Simulation summary

When α-MgSO4 (under 7.5 GPa pressure) is calculated with DFT (r2SCAN), the length of lattice vector a is 5.125 angstrom, the unit-cell parameter b is 7.637 angstrom, the c lattice constant is 6.154 angstrom, the mass density is 3.319 g/cc, the average nearest-neighbour interatomic distance is 1.548 angstrom and the smallest first-neighbour distance of sulfur is 1.444 angstrom. When MgSO4 (Cmcm) is measured, a = 5.175, b = 7.876, c = 6.495 Å (300 K, neutron powder diffraction, on the paper's own axes). When MgSO4 (orthorhombic, Cmcm) at ambient pressure is measured, the density is 2.96 g/cm³.
When Ga8P7As [F-43m] is calculated with DFT (r2SCAN), the length of lattice vector a is 10.96 angstrom, the mass density is 4.291 g/cc and the average nearest-neighbour interatomic distance is 2.365 angstrom.
When CuBa2O2Br [R-3m] is calculated with DFT (r2SCAN), the length of lattice vector a is 4.302 angstrom, the c lattice constant is 29.33 angstrom, the mass density is 4.770 g/cc and the average nearest-neighbour interatomic distance is 2.334 angstrom. Experimentally, it has a = 4.281, c = 29.417 Å (diffraction).
We ran rVV10 on TaSn2Se4Te2 [C2/m] (+0.5% (001) biaxial strain) and found that its length of lattice vector a is 14.12 angstrom, its unit-cell parameter b is 3.839 angstrom, its c lattice constant is 9.583 angstrom, its mass density is 6.414 g/cc, its average nearest-neighbour interatomic distance is 2.729 angstrom and its smallest first-neighbour distance of selenium is 2.649 angstrom.
We ran DFT (PBEsol) on GaAl2Ag3Au3Y3 [Imm2] (under uniaxial strain of +2.4% in the [001] direction) and found that its length of lattice vector a is 4.701 angstrom, its unit-cell parameter b is 14.13 angstrom, its c lattice constant is 6.914 angstrom, its mass density is 9.438 g/cc, its average nearest-neighbour interatomic distance is 2.854 angstrom and its smallest first-neighbour distance of silver is 2.839 angstrom.
We ran DFT (r2SCAN) on PtCoCa2N2 [Pmmm] and found that its length of lattice vector a is 3.490 angstrom, its unit-cell parameter b is 3.776 angstrom, its c lattice constant is 7.085 angstrom, its mass density is 6.441 g/cc, its average nearest-neighbour interatomic distance is 2.056 angstrom and its average distance d_avg from Pt to the 2 nearest atoms is 1.888 angstrom.
When V3S2 [I4/mmm] (at 6 GPa) is calculated with r2SCAN+D3(BJ), the length of lattice vector a is 3.047 angstrom, the c lattice constant is 14.30 angstrom, the mass density is 5.428 g/cc, the average nearest-neighbour interatomic distance is 2.362 angstrom, the smallest first-neighbour distance of sulfur is 2.349 angstrom and the longest S–X distance (X = first-shell neighbor) is 2.412 angstrom.
We ran DFT (r2SCAN) on Cu2ZnSiSe2Te2 [Fmm2] (+1% uniaxial strain along [001]) and found that its length of lattice vector a is 8.062 angstrom, its unit-cell parameter b is 8.188 angstrom, its c lattice constant is 11.57 angstrom, its mass density is 5.511 g/cc, its average nearest-neighbour interatomic distance is 2.433 angstrom and its smallest first-neighbour distance of copper is 2.416 angstrom.
When AlMgBa [I4/mmm] (under uniaxial strain of +2% in the [110] direction) is calculated with DFT (r2SCAN), the length of lattice vector a is 4.915 angstrom, the c lattice constant is 16.09 angstrom, the mass density is 3.225 g/cc, the average nearest-neighbour interatomic distance is 3.153 angstrom, the smallest first-neighbour distance of barium is 3.661 angstrom and the longest Ba–X distance (X = first-shell neighbor) is 4.280 angstrom.
We ran DFT (PBEsol) on Al5GaN5P [P3m1] (+2% (0001) biaxial strain) and found that its length of lattice vector a is 3.274 angstrom, its c lattice constant is 15.62 angstrom, its mass density is 3.501 g/cc, its average nearest-neighbour interatomic distance is 1.947 angstrom, its smallest first-neighbour distance of phosphorus is 2.206 angstrom and its longest P–X distance (X = first-shell neighbor) is 2.388 angstrom.
We ran DFT (r2SCAN) on LaCuO2 [P63/mmc] and found that its length of lattice vector a is 3.851 angstrom, its c lattice constant is 11.27 angstrom, its mass density is 5.381 g/cc and its average nearest-neighbour interatomic distance is 1.958 angstrom.
When laitakarite (Bi4Se3) [R-3m] (+3% biaxial strain in the (0001) plane) is calculated with r2SCAN+D3(BJ), the length of lattice vector a is 4.396 angstrom, the c lattice constant is 39.17 angstrom, the mass density is 8.151 g/cc, the average nearest-neighbour interatomic distance is 2.973 angstrom, the smallest first-neighbour distance of selenium is 2.912 angstrom and the longest Se–X distance (X = first-shell neighbor) is 3.106 angstrom. In experiments on unstrained Bi4Se3 (R-3m), a = 4.27, c = 40 Å (diffraction).